First-principles data

Crystal	Space group	System	Theory	Calculated band gap [eV]	measured
BaSr₃Al₈	P3m1	-	hybrid DFT (HSE06)	0.00	-
CdZn₃O₄	Amm2	-	evGW@r2SCAN	2.13	CdZn3O4 (alloy, P63mc): band gap 2.46 eV (film, near-band-edge luminescence)
Zr₂PbGeS₆Se₂	Cm	at 1.5 GPa	PBEsol0	1.53	-
Hf2Ta3NbN6	P-6m2	-	hybrid DFT (HSE06)	0.00	-
InScGaB₂N₅	Cm	-	GW (G₀W₀@r2SCAN)	2.64	-
Be3Hg2SSe4	R3m	-	DFT (LDA)	0.00	-
Ag4Zr2Se3S3	Cm	-	PBEsol0+SOC	1.84	-
SrBi₂SnO₆	R3	at 4 GPa	WC	2.74	-
NaZnAsO₄	I4̄	-1% uniaxial strain along [100]	HSEsol	4.91	-
Hf₂TiCN	R3m	-	hybrid DFT (HSE06)	0.00	-
Re₄S₄Te₃Se	R3m	+1% biaxial strain in the (0001) plane	hybrid DFT (HSE06)	0.50	-
K₂CaCl₄	C2/m	+2% biaxial strain in the (010) plane	HSEsol	6.24	-
B3NP2	Imm2	+2.4% uniaxial strain along [001]	hybrid DFT (HSE06)	1.58	-
CoLi₇	I4/mmm	-	PBEsol+DMFT	0.00	-
Al2Ga2PAsSb2	Amm2	-	DFT (PBEsol)	0.18	-
Ge₄SeS₃	Pm	-	hybrid DFT (HSE06)	1.64	-